Simulation summary

crystal	space group	functional	incompressibility [GPa]	lab value
L10 NiCu	P4/mmm	EAM (force field)	145	-
rhombohedral barium titanium sulfide	R3m	SCAN	69	BaTiS3 (P63/mmc): bulk modulus = 55.4 GPa (powder, synchrotron XRD in a diamond anvil cell)
trigonal intermetallic Hf3NbFe8	P3m1	PET-OMat-S (machine-learned potential)	112	-
tetragonal sodium carbide	I41/acd	MACE-MPA-0 (machine-learned potential)	51	-